Computed values

Ru7SSi8 (space group P1), far configuration by r2SCAN+D3(BJ)-ATM → pair interaction energy E_int (negative values indicate attraction) -0.528 eV
La3IrPd2Sn3 (space group P-62m), neutral interstitial La, 27-atom cell, chemical potentials of the pure elements by r2SCAN meta-GGA (remark: doubtful: the cell's symmetry or starting geometry may have kept it from a lower structure) → ΔE_f 5.1 eV
ScPt2In (space group P4/mmm), (110) surface, 7.3 Å film by r2SCAN meta-GGA → DOS within ~0.2 eV of E_F 0.344 states/eV per atom
Ra2CaSeO6 (110) surface (space group Fm-3m), film 5.9 angstroms in thickness by r2SCAN meta-GGA → ionization energy 4.7 eV
Zn4O3S (space group I-42m), Se on the S site, 1 of 4 replaced by HSE06 hybrid DFT → computed largest eigenvalue gap in the neighborhood of the Fermi level 2.149 eV, computed HOMO-LUMO gap 2.149 eV
BeGeN2, (110) film, about 7 Å thick (on the ordered crystal's own axes) by mTASK → electron affinity (EA) 2.9 eV
BaMgF4 (space group Cmcm) by r2SCAN meta-GGA → computed smallest direct gap 8.159 eV [measured: BaMgF4 (Cmc21): optical gap = 9.5 eV (absorption onset from transmission and excitation spectra)]
Co4InS8 (001) surface (space group F-43m), film 4.8 angstroms in thickness by r2SCAN meta-GGA → electron work function 5.3 eV
AgCuCdGeSe4 (space group I-4), Au on the Ag site, 1 of 4 replaced by vdW-DF (remark: doubtful: it includes the strain energy of another functional's geometry) → substitution energy 0.7 eV
MnZnF4 (space group Pnc2) by r2SCAN meta-GGA (remark: not the ground state) → maximum local spin moment 4.398 Bohr magnetons
TiAl12 (space group Im-3), (001) surface, 11.4 Å film by DFT-LDA (remark: doubtful: it includes the strain energy of another functional's geometry) → surface energy 1.2 J/m^2
EuCo2P2 (space group I4/mmm), (101) surface, 10.6 Å film by DFT (PBEsol) → average distance from each atom to its closest neighbor 2.289 Å, z_max − z_min of the slab's atomic positions 9.645 Å, closest atom–atom distance 2.092 Å